Calculated properties

Task: estimate the DFT-PBE result for CN₂Nb₂Ta (#71).
Answer: a 3.134 Å, b 4.433 Å, c 9.445 Å, mass density 10.30 g/cm3 and mean nearest-neighbour distance 2.194 Å

Task: estimate the DFT-PBEsol result for Al₄CuRu (#123) (under biaxial strain of -0.75% in the (110) plane).
Answer: a 4.272 Å, c 5.350 Å, mass density 4.635 g/cm3, mean nearest-neighbour distance 2.513 Å, minimum distance from Ru to its nearest neighbors 2.510 Å and d_max from Ru to its first coordination shell 2.675 Å

Q: What does DFT-PBEsol give for hexagonal Gd₂O₃ (#164)?
A: The a is 3.705 Å, the c is 5.834 Å, the mass density is 8.676 g/cm3 and the mean nearest-neighbour distance is 2.299 Å.
When Gd2O3 (cubic D5_3, Ia-3) is measured, the density is 7.407 g/cm³.

Task: estimate the DFT-PBE result for α-quartz O₂Si (#154).
Answer: a 5.029 Å, c 5.518 Å, mass density 2.476 g/cm3, mean nearest-neighbour distance 1.625 Å, minimum distance from O to its nearest neighbors 1.625 Å and d_max from O to its first coordination shell 1.628 Å
In experiments on it, a = 4.913, c = 5.405 Å (alpha quartz, 298 K, X-ray powder diffraction) and the density is 2.66 g/cm³ (quartz, amethyst variety).

Task: estimate the DFT-PBEsol result for Ba₂O₆SnTi (#225).
Answer: a 8.094 Å, mass density 6.729 g/cm3, mean nearest-neighbour distance 2.160 Å, minimum distance from O to its nearest neighbors 1.971 Å and d_max from O to its first coordination shell 2.076 Å

Q: What does DFT-PBEsol give for GeHfO₈Zr₂ (#82) (under biaxial strain of -0.5% in the (001) plane)?
A: The a is 4.967 Å, the c is 10.45 Å, the mass density is 7.235 g/cm3, the mean nearest-neighbour distance is 1.938 Å, the minimum distance from Zr to its nearest neighbors is 2.033 Å and the d_max from Zr to its first coordination shell is 2.216 Å.

Q: What does DFT-PBE give for Si₂Sn (#156) (under biaxial strain of -3.6% in the (0001) plane)?
A: The a is 3.952 Å, the c is 21.13 Å, the mass density is 4.065 g/cm3, the mean nearest-neighbour distance is 2.454 Å, the minimum distance from Si to its nearest neighbors is 2.364 Å and the d_max from Si to its first coordination shell is 2.625 Å.

Q: What does PBE+D3(BJ) give for Ta2Mo2O11 (R-3m)?
A: The a is 5.672 Å, the c is 25.36 Å, the mass density is 5.145 g/cm3, the mean nearest-neighbour distance is 1.812 Å, the minimum distance from O to its nearest neighbors is 1.709 Å and the d_max from O to its first coordination shell is 1.917 Å.
Experimentally, it has a = 5.627, c = 25.142 Å (single crystal, X-ray diffraction).